Task: estimate the HSE06+D3(BJ) result for LaSBr (space group P4/nmm).
Answer: calculated band gap 3.8 eV

Task: estimate the HSE result for B2 PdAl (+1.12% shear strain between [110] and [001]).
Answer: density of states within about 0.2 eV of the Fermi level 0.258 states/eV per atom, mean Fermi velocity 12.73 10⁵ m/s, energy relative to the unstrained cell 0.418 meV/atom and shear stress 0.776 GPa

Task: estimate the PET-MAD-S 1.6 (machine-learned potential) result for SnGe$_2$ (space group P$\bar{3}$m1) (remark: metallic, and in good metals electrons carry most of the heat; the lattice part leaves out scattering by electrons, so may be too high).
Answer: mean lattice thermal conductivity at 300 K 18.87 W/(m K), lattice thermal conductivity across the c axis at 300 K 20.22 W/(m K), lattice thermal conductivity along the c axis at 300 K 16.19 W/(m K) and mean lattice thermal conductivity at 300 K with a single isotope of each element 20.32 W/(m K)

Task: estimate the r²SCAN result for RbBrF$_2$ (space group R$\bar{3}$m) (-2.25% biaxial strain in the (0001) plane) (remark: without LO-TO splitting).
Answer: highest zone-center phonon 458 cm⁻¹

Task: estimate the GGA-PBEsol result for SrZnInCdGa (space group C2).
Answer: calculated band gap 0.0 eV

Task: estimate the r²SCAN result for RbOsF$_6$ (space group R$\bar{3}$m).
Answer: lowest optical phonon at the zone centre (negative if imaginary) -42.75 cm⁻¹

Task: estimate the SevenNet-0 (machine-learned potential) result for NbCrMo (space group Imma).
Answer: bulk modulus 192 GPa

Task: estimate the HSE result for CdGeP$_2$ chalcopyrite (-0.5% biaxial strain in the (001) plane).
Answer: calculated band gap 1.7 eV
Measurements on CdGeP2 (chalcopyrite, I-42d) find a band gap of 1.72 eV (300 K, direct, undoped).

Q: What does PET-OMat-S (machine-learned potential) give for TiNiIn (space group P63/mmc)?
A: The bulk modulus is 118 GPa.

Q: What does rSCAN give for Ta$_4$Nb$_3$ (space group P6/mmm)?
A: The density of states within about 0.4 eV of the Fermi level is 0.911 states/eV per atom.

Q: What does r²SCAN give for Ag$_2$Ni$_3$Sn$_2$ (space group R$\bar{3}$m)?
A: The resistivity from phonons at 300 K (in the basal plane) is 10.22 μΩ cm, the resistivity from phonons at 300 K (along c) is 32.66 μΩ cm, the electron-phonon coupling constant λ is 0.353 and the electrons' mean free path at 300 K is 9.006 nm.

Task: estimate the HSE result for ordered WSi$_{0.75}$Ge$_{1.25}$ (space group Imm2).
Answer: density of states within about 0.4 eV of the Fermi level 0.108 states/eV per atom

Task: estimate the GGA-PBEsol result for K2TlGaSe6 (space group Cm).
Answer: elastic Debye temperature 155.3 K

Q: What does PET-MAD-S 1.6 (machine-learned potential) give for ScAgCuZn (space group F-43m) (remark: without LO-TO splitting)?
A: The highest zone-center phonon is 232 cm⁻¹.

Task: estimate the r²SCAN0 result for CdAl$_2$GeSbAs$_3$ (space group Cm).
Answer: calculated band gap 2.1 eV

Q: What does r²SCAN give for CaAg$_3$Zn$_2$ (space group Cmmm)?
A: The phonon-limited resistivity at 300 K is 11 μΩ cm.

Task: estimate the rVV10 result for Ge4S7Te (space group Pm) (on the lattice of Hf4S7Te).
Answer: lowest optical phonon at the zone centre (negative if imaginary) -28.99 cm⁻¹

Q: What does r²SCAN give for Al$_2$Ir (space group Pmmm) (remark: doubtful)?
A: The resistivity times mean free path, ρλ (mean over directions) is 13.90 10⁻¹⁶ Ω m².

Task: estimate the HSE result for ordered Zr$_{0.5}$Ti$_{0.5}$NbN$_2$ (space group Pmmm) (remark: doubtful: it includes the strain energy of another functional's geometry).
Answer: formation energy -1.4 eV per atom

Task: estimate the HSE result for ZrGaInAl (space group Pmmm).
Answer: lowest optical phonon at the zone centre (negative if imaginary) 108.6 cm⁻¹

Q: What does HSE give for AlPS$_4$ (space group I$\bar{4}$) (+1.5% biaxial strain in the (001) plane, other dimensions held)?
A: The calculated smallest direct gap is 3.852 eV.

Q: What does r²SCAN+rVV10 give for TaNbCSe$_2$ (space group P3m1)?
A: The formation energy is -0.9 eV per atom.

Q: What does HSE give for TaNbS2 (space group P-31m)?
A: The calculated band gap is 0.0 eV.

Q: What does HSE give for MgAgSb (space group F$\bar{4}$3m) (remark: doubtful: it includes the strain energy of another functional's geometry)?
A: The formation energy is -0.3 eV per atom.

Task: estimate the SevenNet-l3i5 (machine-learned potential) result for rutile SnO2 (space group P42/mnm) (+1% biaxial strain in the (100) plane).
Answer: energy relative to the unstrained cell 1.876 meV/atom and mean in-plane stress, positive in tension 2.377 GPa

Q: What does MACE-MPA-0 (machine-learned potential) give for TaTi$_3$C$_4$ (space group Pm$\bar{3}$m)?
A: The volume is 10 Å³ per atom.

Q: What does r²SCAN+D3(BJ)+SOC give for CaRh$_3$SnGe (space group P$\bar{6}$m2)?
A: The volume is 18 Å³ per atom.

Task: estimate the PET-OMat-S (machine-learned potential) result for HfGeO$_4$ (space group I4$_1$/a).
Answer: volume 11 Å³ per atom
When it is measured, the volume is 10.34 Å³/atom (diffraction).

Task: estimate the PET-OMat-S (machine-learned potential) result for CaScCo$_2$Pb$_2$ (space group P$\bar{3}$m1) (remark: without LO-TO splitting).
Answer: highest zone-center phonon 219 cm⁻¹

Q: What does LDA give for Hf$_4$AsGaN$_2$ (space group P$\bar{6}$m2) (remark: doubtful: it includes the strain energy of another functional's geometry)?
A: The formation energy is -1.4 eV per atom.

Q: What does MS0 give for Al4P2BiSb (space group P-4m2)?
A: The volume is 25 Å³ per atom.

Q: What does PBEsol+DMFT give for Sc$_3$Hf$_2$ZrRu$_6$ (space group Immm)?
A: The largest lasting moment of a d shell in the paramagnet is 0.021 μB, the largest instantaneous moment of a d shell is 1.439 μB and the mass enhancement of the quasiparticles is 1.058.